formula & space group & system & theory & remark & V/N [Å3/atom] & lab value \\
\hline
SnSeS & P3m1, No. 156 & superlattice with a 2 + 2 repeat & PBEsol+D3(BJ) & doubtful: it relaxed to a cell whose proportions differ from the given one's by over 8% & 22.5 & - \\
La$_{2}$AuZnSi$_{2}$ & P$\bar{6}$m2, No. 187 & - & PET-MAD-S 1.6 (machine-learned potential) & - & 23.0 & - \\
Ta$_{6}$FeRu & Amm2, No. 38 & superlattice with a 1 + 1 repeat & PBEsol & - & 16.1 & - \\
beta-zinc molybdate & - & - & PBEsol & - & 10.8 & ZnMoO4 (P-1): volume 14.27 Å³/atom (diffraction) \\